{"compound": "monoclinic Fe2CdCaGe4O12", "space_group": "C2", "method": "PET-OMat-S (machine-learned potential)", "G_H [GPa]": 36.99, "Young's modulus (Voigt–Reuss–Hill average) [GPa]": 98.23, "maximum phonon frequency at Γ (simulation cell) [cm^-1]": 771.2, "mixing enthalpy with respect to C2/c CaFeGe2O6 and C2/c CdFeGe2O6 [meV atom⁻¹]": 0.958, "Poisson's ratio from the Hill-averaged bulk and shear moduli": 0.328, "longitudinal wave velocity of the polycrystalline aggregate [km/s]": 5.436}
{"compound": "ZrSnGe2Si4O16", "space_group": "Cm", "method": "MACE-MPA-0 (machine-learned potential)", "G_H [GPa]": 138.8, "Young's modulus (Voigt–Reuss–Hill average) [GPa]": 346.4, "maximum phonon frequency at Γ (simulation cell) [cm^-1]": 866.5, "mixing enthalpy with respect to Pm SnGeSi2O8 and Pm ZrGeSi2O8 [meV atom⁻¹]": 5.944, "Poisson's ratio from the Hill-averaged bulk and shear moduli": 0.248, "longitudinal wave velocity of the polycrystalline aggregate [km/s]": 8.904}
{"compound": "tetragonal Al6AgSr", "space_group": "P4/mmm", "method": "PET-OMAD-S (machine-learned potential)", "G_H [GPa]": 29.70, "Young's modulus (Voigt–Reuss–Hill average) [GPa]": 76.77, "second-order elastic constant C11 [GPa]": 94.00, "second-order elastic constant C12 [GPa]": 33.89, "second-order elastic constant C13 [GPa]": 49.26, "second-order elastic constant C33 [GPa]": 107.5}
{"compound": "cubic AlN (aluminium nitride)", "space_group": "Fm-3m", "experiment": "AlN (P63mc): shear modulus 130 GPa (polycrystal, ultrasonic), Young's modulus 340 GPa (98% AlN ceramic), Poisson's ratio 0.24 (ceramic, substrate material)", "method": "DFT-PBEsol", "G_H [GPa]": 229.0, "Young's modulus (Voigt–Reuss–Hill average) [GPa]": 532.7, "second-order elastic constant C11 [GPa]": 456.1, "second-order elastic constant C12 [GPa]": 167.4, "second-order elastic constant C44 [GPa]": 312.0, "Poisson's ratio from the Hill-averaged bulk and shear moduli": 0.163}
{"compound": "trigonal GaIn3P2Sb2", "space_group": "P3m1", "method": "MACE-MPA-0 (machine-learned potential)", "G_H [GPa]": 23.05, "Young's modulus (Voigt–Reuss–Hill average) [GPa]": 60.43, "second-order elastic constant C11 [GPa]": 83.66, "second-order elastic constant C12 [GPa]": 41.85, "second-order elastic constant C13 [GPa]": 32.02, "second-order elastic constant C33 [GPa]": 101.3}
{"compound": "orthorhombic PtKCsTe2", "space_group": "Imm2", "method": "DFT-r2SCAN", "G_H [GPa]": 7.11, "Young's modulus (Voigt–Reuss–Hill average) [GPa]": 19.38, "Poisson's ratio from the Hill-averaged bulk and shear moduli": 0.364, "longitudinal wave velocity of the polycrystalline aggregate [km/s]": 2.412, "v_t (polycrystal) [km/s]": 1.117, "Debye temperature from elastic constants [K]": 113.1}
{"compound": "tetragonal In2AgAsTe2", "space_group": "I-4m2", "method": "DFT-r2SCAN", "G_H [GPa]": 17.20, "Young's modulus (Voigt–Reuss–Hill average) [GPa]": 45.32, "second-order elastic constant C11 [GPa]": 67.54, "second-order elastic constant C12 [GPa]": 18.01, "second-order elastic constant C13 [GPa]": 35.24, "second-order elastic constant C33 [GPa]": 62.37}
{"compound": "trigonal BiRhBaO6", "space_group": "P312", "method": "SevenNet-l3i5 (machine-learned potential)", "G_H [GPa]": 30.18, "Young's modulus (Voigt–Reuss–Hill average) [GPa]": 79.45, "second-order elastic constant C11 [GPa]": 140.4, "second-order elastic constant C12 [GPa]": 78.16, "second-order elastic constant C13 [GPa]": 43.57, "second-order elastic constant C33 [GPa]": 80.26}